1. orthorhombic Zr2Ti2Au (Cmmm, no. 65): DFT (LDA) DOS within ~0.2 eV of E_F 1.150 states/eV per atom
2. hexagonal triiron tetraselenide (P6_3/m, no. 176), on the lattice of Ti3Se4: DFT-PBEsol net magnetic moment μ 0.76 Bohr magnetons per atom; vs lab value: unstrained Fe3Se4 (C2/m): saturation moment per atom = 0.09857 μB (experimental value quoted from Adachi 1961)
3. tetragonal NaAlSi (P4/nmm, no. 129), -1% biaxial strain in the (001) plane: DFT-PBEsol strain perpendicular to the (001) plane 0.571 %
4. Ga3Se2S (P3m1): DD-RSH-CAM calculated VBM–CBM gap 2.21 eV
5. tetragonal elemental fluorine (I4/m, no. 87), at 4 GPa: HSE06+D3(BJ) calculated direct band gap 6.009 eV
6. tetragonal ordered In0.75Ga0.25As (I4/mmm, no. 139): DFT-PBEsol average volume per atom 21.7 Å³/atom
7. cubic columbium (Fd-3m, no. 227): DFT-PBEsol DOS within ~0.2 eV of E_F 0.990 states/eV per atom, Hill shear modulus 49.11 GPa, E_Hill 135.2 GPa, ΔE vs. BCC 179.2 meV atom⁻¹, Hill-averaged Poisson ratio 0.376, polycrystalline longitudinal elastic wave velocity v_l 5.405 km/s; vs lab value: Nb (Im-3m): shear modulus = 37 GPa, longitudinal speed of sound = 4.92 km/s (polycrystal, 293 K); Nb (bcc, Im-3m): Young's modulus = 103.95 GPa (293 K), Poisson's ratio = 0.397
8. tetragonal sodium tetrafluoroaurate(III) (P4/mmm, no. 123): SevenNet-0 (machine-learned potential) lowest optical phonon frequency at Γ (imaginary shown as negative) -112.8 cm-1
9. trigonal Na2Li4UO6 (P-3m1, no. 164): DFT-HSE06 calculated direct band gap 4.239 eV, harmonic mean of the directional hole effective masses 3.083 m_e
10. orthorhombic ordered Be2Hf0.25Ti0.75 (Fmmm, no. 69): PET-MAD-S 1.6 (machine-learned potential) Hill shear modulus 84.43 GPa, E_Hill 202.9 GPa, Hill-averaged Poisson ratio 0.201, polycrystalline longitudinal elastic wave velocity v_l 7.020 km/s, transverse elastic wave velocity in the polycrystal 4.293 km/s, Θ_D (elastic) 618.0 K
11. cubic SiC2N4 (Pn-3m, no. 224), +3% biaxial strain in the (001) plane: WC (remark: doubtful) harmonic mean of the directional hole effective masses 0.862 m_e
12. rhombohedral ZnAl4P4S (R3m, no. 160): DFT-PBEsol (remark: without LO-TO splitting) highest Γ-point phonon frequency 472 cm-1
13. orthorhombic TiV2Ga3 (Cmmm, no. 65): DFT-PBEsol bulk modulus 151 GPa
14. monoclinic TiPtO4 (P2/m, no. 10): SCAN+rVV10 heat of formation -2.12 eV atom⁻¹
15. hexagonal ordered Mg0.5Zn0.5Se (P-6m2, no. 187): DFT-PBEsol C44 23.78 GPa, Hill-averaged Poisson ratio 0.360, polycrystalline longitudinal elastic wave velocity v_l 4.250 km/s, transverse elastic wave velocity in the polycrystal 1.986 km/s, Θ_D (elastic) 233.5 K
16. cubic V4Fe7RhSi4 (P-43m, no. 215): MACE-MPA-0 (machine-learned potential) average volume per atom 11.2 Å³/atom
17. cubic LiCu3 (Pm-3m, no. 221): RPA@r2SCAN (remark: doubtful: it includes the strain energy of another functional's geometry) heat of formation -0.02 eV atom⁻¹
18. rhombohedral Mg2In3 (R-3m, no. 166), -4.5% biaxial strain in the (11-20) plane, other dimensions held: DFT-r2SCAN average nearest-neighbour interatomic distance 2.930 Å, min. In–1NN distance 2.923 Å, maximum distance from In to its first-shell neighbors 3.397 Å
19. Zn4TeSSe2 (Cm), +2.4% uniaxial strain along [010]: Stillinger-Weber (force field) strain-induced change in total energy 4.380 meV atom⁻¹, uniaxial stress (+ tensile, − compressive) 2.464 GPa
20. tetragonal V2Ni3 (I4/mmm, no. 139): MACE-MPA-0 (machine-learned potential) (remark: without LO-TO splitting) highest Γ-point phonon frequency 261 cm-1
21. orthorhombic BaBiCuSe3 (Cmcm, no. 63), on the lattice of BaBiCuTe3: HLE16 calculated VBM–CBM gap 1.02 eV
22. tetragonal TiPd (P4/nmm, no. 129): RPA@r2SCAN (remark: doubtful: it includes the strain energy of another functional's geometry) heat of formation -0.53 eV atom⁻¹
23. monoclinic diindium selenide (C2/m, no. 12), at 4 GPa: DFT-HSE06 calculated VBM–CBM gap 0.00 eV
24. triclinic SrAg2SiS3Se (P1, no. 1): DFT-PBEsol heat of formation -0.84 eV atom⁻¹